DFT results

thortveitite-type Mg$_{2}$As$_{2}$O$_{7}$ was studied in DD-r2SCANH with spin-orbit coupling, where its calculated E$_{gap}$ equals 7.6 eV. Pd on In's site in InGa3N4 (Cm) was studied in r2SCAN, against HSE06's band edges, where its defect donor level below the conduction band edge equals 1.24 eV, its acceptor energy level E$_{A}$ measured from the top of the valence band equals 2.00 eV and its min(E$_{T}$ − E$_{V}$, E$_{C}$ − E$_{T}$) for the deepest defect level equals 0.94 eV. ZnGeAsP (Cc) was studied in r2SCAN, where its formation energy per atom equals -0.3 eV per atom. scandium tantalum boride (ScTaB$_{4}$) (Immm) was studied in r2SCAN+rVV10, where its formation energy per atom equals -1.0 eV per atom. Within r2SCAN, HfP$_{4}$O$_{12}$ (Pbcn) is found to have a theoretical density of 3.39 g/cc, an E$_{compound}$ − E$_{competing}$ phases of 23 meV atom⁻¹ and a cohesive energy (E$_{coh}$) of 5.72 eV per atom. Within r2SCAN, the (100) surface of Mo4Co2C (Fd-3m) is found to have a work function of 3.8 eV. SrBiO$_{2}$Cl (Cmcm) was studied in DD-r2SCANH with spin-orbit coupling, where its calculated E$_{gap}$ equals 5.3 eV. In experiments on it, the band gap is 3.5 eV (powder). Within r2SCAN+rVV10, the (1 0 2) surface plane of SiBr$_{2}$Cl$_{2}$ (C2/c) is found to have a surface energy σ of 0.1 J/m2. Within r2SCAN, radium vanadium oxide (Ra$_{3}$V$_{4}$O$_{13}$) (C2/c) is found to have a bulk modulus K of 45 GPa. Within r2SCAN, hafnium aluminum carbide (Hf$_{3}$Al$_{3}$C$_{5}$) (P6$_{3}$/mmc) is found to have a theoretical density of 8.60 g/cc, an E$_{compound}$ − E$_{competing}$ phases of -4 meV atom⁻¹, a cohesive energy (E$_{coh}$) of 6.89 eV per atom and a N(E$_{F}$) of 0.07 per eV per atom. Within HSE06, magnesium zinc selenide (Mg$_{4}$ZnSe$_{5}$) (P3m1) is found to have a calculated E$_{gap}$ of 3.0 eV. The (0 1 0) surface plane of magnesium bismuth nitride (Mg$_{2}$BiN) (Cmcm) was studied in r2SCAN, where its work function equals 4.7 eV. The (1 1 0) surface plane of β-Mn-type Mo$_{3}$Al$_{2}$C was studied in r2SCAN, where its E$_{ad}$ of O using r²SCAN equals -1.60 eV, its E$_{ad}$ of N using r²SCAN equals -1.34 eV and its r2SCAN-calculated ΔΔE_ads(N − O) equals 0.257 eV. intermetallic LaSnBi (Cmcm) was studied in r2SCAN+rVV10, where its shear modulus μ equals 35 GPa and its E-modulus equals 87 GPa. Within r2SCAN, a neutral oxygen-site vacancy (V$_{O}$) in copper gallium oxide (Cu$_{6}$GaO$_{8}$) (Fm$\bar{3}$m) is found to have a total magnetic moment difference (cell with one vacancy minus perfect cell) of -0.07 μ_B. Copper on the silicon site (Cu$_{Si}$) in zinc-blende SiC was studied in r2SCAN, against HSE06's band edges, where its defect donor level below the conduction band edge equals 1.94 eV, its acceptor energy level E$_{A}$ measured from the top of the valence band equals 1.59 eV and its min(E$_{T}$ − E$_{V}$, E$_{C}$ − E$_{T}$) for the deepest defect level equals 0.64 eV.